With GGA-PBE, we obtain for Ru₃VZr₂Si₃ [Amm2] (+2.4% biaxial strain in the (001) plane) an a-axis lattice constant of 3.760 Å, a lattice parameter b of 11.47 Å, a c-axis length of 6.552 Å, a D_calc of 7.298 g cm⁻³, a mean nearest-neighbour distance of 2.544 Å and a d_min(Ru–first shell) of 2.442 Å.

As measured, unstrained NiO (NaCl type, rhombohedrally distorted, R-3m) has a = 4.18 Å. As measured, unstrained NiO (trigonal, R-3m) has a density of 6.79 g/cm³ (296 K, X-ray density). With GGA-PBEsol, we obtain for nickel oxide [R3̄m] (+1.2% uniaxial strain along [0001]) an a-axis lattice constant of 2.910 Å, a c-axis length of 7.174 Å, a D_calc of 7.072 g cm⁻³, a mean nearest-neighbour distance of 2.062 Å, a d_min(Ni–first shell) of 2.062 Å and a distance from Ni to its farthest first-shell neighbor of 2.062 Å.

Calculations on PdCo [P3m1] (no spin) with GGA-PBE yield an a-axis lattice constant of 2.660 Å, a c-axis length of 17.02 Å, a D_calc of 10.53 g cm⁻³ and a mean nearest-neighbour distance of 2.537 Å.

With GGA-PBEsol, we obtain for Pt₆TiSi₆ [P6/mmm] (at 10 GPa) an a-axis lattice constant of 5.348 Å, a c-axis length of 7.593 Å, a D_calc of 12.25 g cm⁻³ and a mean nearest-neighbour distance of 2.453 Å.

With GGA-PBEsol, we obtain for TiSi₂NbC₄ [P3m1] (-2.4% biaxial strain in the (0001) plane) an a-axis lattice constant of 3.103 Å, a c-axis length of 10.98 Å, a D_calc of 4.442 g cm⁻³, a mean nearest-neighbour distance of 1.919 Å, a d_min(Nb–first shell) of 2.031 Å and a distance from Nb to its farthest first-shell neighbor of 2.138 Å.

Calculations on La2CrGa10 [I4/mmm] with GGA-PBE yield an a-axis lattice constant of 4.341 Å and a c-axis length of 27.80 Å.

With GGA-PBE, we obtain for ZrGeSi4N8 [Pm] (+2% uniaxial strain along [001]) an a-axis lattice constant of 7.917 Å, a lattice parameter b of 3.027 Å, a c-axis length of 8.117 Å, a D_calc of 3.798 g cm⁻³, a mean nearest-neighbour distance of 1.778 Å and a d_min(Ge–first shell) of 1.883 Å.

When unstrained Mn2Ti (MgZn2 type (C14), P63/mmc) is measured, a = 4.81, c = 7.88 Å. With GGA-PBE, we obtain for Mn₂Ti Laves phase (-2.4% biaxial strain in the (0001) plane) an a-axis lattice constant of 4.623 Å, a c-axis length of 8.011 Å, a D_calc of 7.067 g cm⁻³, a mean nearest-neighbour distance of 2.433 Å, a d_min(Mn–first shell) of 2.243 Å and a distance from Mn to its farthest first-shell neighbor of 2.429 Å.

Calculations on La4AgNiO8 [Cmmm] with PBE+U yield an a-axis lattice constant of 5.634 Å, a lattice parameter b of 12.79 Å and a c-axis length of 5.670 Å.

With GGA-PBEsol, we obtain for EuPbSeTe [R3m] (+0.75% biaxial strain in the (0001) plane) an a-axis lattice constant of 4.450 Å, a c-axis length of 21.61 Å, a D_calc of 7.603 g cm⁻³, a mean nearest-neighbour distance of 3.083 Å, a d_min(Te–first shell) of 3.200 Å and a distance from Te to its farthest first-shell neighbor of 3.228 Å.

With GGA-PBE, we obtain for Pb₂Pt₃TeS [R3m] (-0.5% uniaxial strain along [0001]) an a-axis lattice constant of 6.328 Å, a c-axis length of 14.44 Å, a D_calc of 11.53 g cm⁻³, a mean nearest-neighbour distance of 2.559 Å, a d_min(S–first shell) of 2.329 Å and a distance from S to its farthest first-shell neighbor of 2.329 Å.

Experiment gives InNaCs2F6 (Fm-3m) a = 8.905 Å (K2NaCrF6 type, Guinier powder X-ray diffraction) and a density of 4.87 g/cm³ (K2NaCrF6 type, X-ray density). With GGA-PBE, we obtain for InNaCs₂F₆ double perovskite an a-axis lattice constant of 9.089 Å, a D_calc of 4.579 g cm⁻³ and a mean nearest-neighbour distance of 2.370 Å.

Calculations on Ge₂SbGaTe₅ [P3m1] with rev-vdW-DF2 yield an a-axis lattice constant of 4.196 Å, a c-axis length of 16.72 Å, a D_calc of 6.351 g cm⁻³, a mean nearest-neighbour distance of 2.927 Å, a d_min(Ge–first shell) of 2.931 Å and a distance from Ge to its farthest first-shell neighbor of 3.001 Å.

Calculations on Ni₃PdGe₂Si₂ [Pm] with GGA-PBE yield an a-axis lattice constant of 5.574 Å, a lattice parameter b of 3.323 Å, a c-axis length of 5.921 Å, a D_calc of 7.328 g cm⁻³, a mean nearest-neighbour distance of 2.369 Å and a β (conventional cell) of 90.08 deg.

With GGA-PBE, we obtain for GaCo₃Ho₃ [Cmcm] an a-axis lattice constant of 4.053 Å, a lattice parameter b of 9.959 Å and a c-axis length of 12.81 Å.

When InCuGeS4 (tetragonal) is measured, the density is 4.02 g/cm³ (directly measured). Calculations on InCuGeS₄ [I4̄] with GGA-PBE yield an a-axis lattice constant of 5.629 Å, a c-axis length of 10.23 Å, a D_calc of 3.885 g cm⁻³, a mean nearest-neighbour distance of 2.307 Å, a d_min(In–first shell) of 2.511 Å and a distance from In to its farthest first-shell neighbor of 2.511 Å.

With GGA-PBEsol, we obtain for VTaSe₅ [I4mm] (at 1.5 GPa) an a-axis lattice constant of 6.559 Å, a c-axis length of 11.40 Å, a D_calc of 4.245 g cm⁻³, a mean nearest-neighbour distance of 2.309 Å, a d_min(Ta–first shell) of 2.338 Å and a distance from Ta to its farthest first-shell neighbor of 2.439 Å.

With PBE+U, we obtain for Fe₃Ba₂LiO₆ [Fmmm] an a-axis lattice constant of 8.563 Å, a lattice parameter b of 11.76 Å and a c-axis length of 14.30 Å.

With GGA-PBEsol, we obtain for ScLuSi₂O₇ [C2] (+1.6% biaxial strain in the (010) plane) an a-axis lattice constant of 6.700 Å, a lattice parameter b of 8.473 Å, a c-axis length of 4.777 Å, a D_calc of 4.860 g cm⁻³, a mean nearest-neighbour distance of 1.732 Å and a d_min(Si–first shell) of 1.641 Å.

Experiment gives Te (P3121) a = 4.45, c = 5.9 Å (hexagonal) and a density of 6.24 g/cm³ (hexagonal-rhombohedral, 293 K). With r²SCAN, we obtain for tellurium [P3₁21] an a-axis lattice constant of 4.602 Å, a c-axis length of 5.911 Å, a D_calc of 5.863 g cm⁻³ and a mean nearest-neighbour distance of 2.834 Å.

Experimentally, Ca3NP (Pm-3m) has a = 4.73 Å (diffraction). Calculations on cubic antiperovskite Ca₃NP with GGA-PBE yield an a-axis lattice constant of 4.726 Å, a D_calc of 2.599 g cm⁻³ and a mean nearest-neighbour distance of 2.559 Å.

Calculations on NaPd₂ [P6₃/mmc] (+2.4% biaxial strain in the (0001) plane) with GGA-PBE yield an a-axis lattice constant of 5.504 Å, a c-axis length of 17.30 Å, a D_calc of 6.902 g cm⁻³, a mean nearest-neighbour distance of 2.838 Å, a d_min(Pd–first shell) of 2.671 Å and a distance from Pd to its farthest first-shell neighbor of 2.787 Å.

Calculations on Rh₃Ir₃HfAs₄ [Amm2] (-1% biaxial strain in the (100) plane) with GGA-PBE yield an a-axis lattice constant of 3.785 Å, a lattice parameter b of 7.241 Å, a c-axis length of 12.68 Å, a D_calc of 13.03 g cm⁻³, a mean nearest-neighbour distance of 2.467 Å and a d_min(Ir–first shell) of 2.380 Å.

Calculations on WMo2 [Fmmm] (+2% uniaxial strain along [001]) with GGA-PBEsol yield an a-axis lattice constant of 3.127 Å, a lattice parameter b of 4.402 Å, a c-axis length of 13.60 Å, a D_calc of 13.33 g cm⁻³, a mean nearest-neighbour distance of 2.700 Å and a d_min(W–first shell) of 2.700 Å.